{"formula": "ScAuAg", "sg": "I4mm", "case": "+2% uniaxial strain along [110]", "xc": "PET-MAD-S 1.6 (machine-learned potential)", "volume [Å³/atom]": 18.7}
{"formula": "D019 AlZr3", "xc": "HSE", "volume [Å³/atom]": 21.1, "measured": "AlZr3 (Pm-3m): volume 21.18 Å³/atom (diffraction)"}
{"formula": "CdZnSSe", "sg": "R3m", "xc": "GGA-PBEsol", "volume [Å³/atom]": 23.4}
{"formula": "aluminum arsenide (AlAs)", "sg": "P42/mnm", "xc": "GFN1-xTB (tight binding)", "volume [Å³/atom]": 22.9, "measured": "AlAs (F-43m): volume 22.67 Å³/atom (diffraction)"}
{"formula": "intermetallic SrCo3Ga2", "sg": "P6/mmm", "xc": "AM05", "volume [Å³/atom]": 15.1}
{"formula": "NbCu5", "sg": "Cmmm", "xc": "r2SCAN+rVV10", "volume [Å³/atom]": 12.5}
{"formula": "intermetallic SrCaAu2Zn", "sg": "Imm2", "case": "uniaxial [001] strain of -1%", "xc": "HSE", "volume [Å³/atom]": 25.1}
{"formula": "intermetallic Ir2Cu5", "sg": "C2/m", "xc": "PET-OMAD-S (machine-learned potential)", "volume [Å³/atom]": 12.3}
{"formula": "Li4NI", "sg": "P4/nmm", "xc": "HSE06+D3", "volume [Å³/atom]": 20.7}
{"formula": "RbIBr2", "sg": "R-3m", "xc": "SevenNet-l3i5 (machine-learned potential)", "volume [Å³/atom]": 55.5}
{"formula": "Ba2OS", "sg": "R-3m", "xc": "GGA-PBEsol", "volume [Å³/atom]": 25.6}
{"formula": "platinum aluminum germanide (PtAlGe)", "sg": "F-43m", "xc": "GGA-PBEsol", "volume [Å³/atom]": 17.3}
{"formula": "niobium vanadium carbide (NbV3C4)", "sg": "Pmm2", "xc": "GGA-PBEsol", "volume [Å³/atom]": 11.8}
{"formula": "platinum molybdenum telluride (PtMoTe4)", "sg": "P-6m2", "xc": "r2SCAN+rVV10", "volume [Å³/atom]": 25.9}
{"formula": "ScInBiO2", "sg": "I4mm", "case": "-2.4% biaxial strain in the (001) plane", "xc": "GGA-PBEsol", "volume [Å³/atom]": 17.3}
{"formula": "BaSr3Cl4Br4", "sg": "I4mm", "xc": "HSE", "volume [Å³/atom]": 32.4}
{"formula": "Na2SnGeI6", "sg": "R3", "xc": "PET-MAD-S 1.6 (machine-learned potential)", "volume [Å³/atom]": 40.0}
{"formula": "potassium sodium titanium fluoride (KNaTiF6)", "sg": "P312", "case": "biaxial ε∥ = +3%, (10-10) plane", "xc": "GGA-PBEsol", "volume [Å³/atom]": 17.2}
{"formula": "GeO2", "sg": "Pa-3", "xc": "HISS+SOC", "volume [Å³/atom]": 8.4, "measured": "GeO2 (P42/mnm): volume 9.22 Å³/atom (diffraction)"}
{"formula": "intermetallic Sc2ZrZn3", "sg": "P4/mmm", "xc": "LDA", "volume [Å³/atom]": 17.3}
{"formula": "intermetallic Ti4TaCo3", "sg": "P4/mmm", "case": "uniaxial [110] strain of -0.8%", "xc": "r2SCAN+rVV10", "volume [Å³/atom]": 13.9}
{"formula": "lithium indium oxide (LiInO2)", "sg": "I-42d", "xc": "MACE-MPA-0 (machine-learned potential)", "volume [Å³/atom]": 13.4}
{"formula": "lead telluride (PbTe)", "sg": "P21/m", "case": "P = 1.5 GPa", "xc": "SevenNet-0 (machine-learned potential)", "volume [Å³/atom]": 34.1, "measured": "PbTe (Fm-3m) at ambient pressure: volume 29.18 Å³/atom (diffraction)"}
{"formula": "In2Ga3As4Sb", "sg": "R3m", "xc": "r²SCAN", "volume [Å³/atom]": 26.3}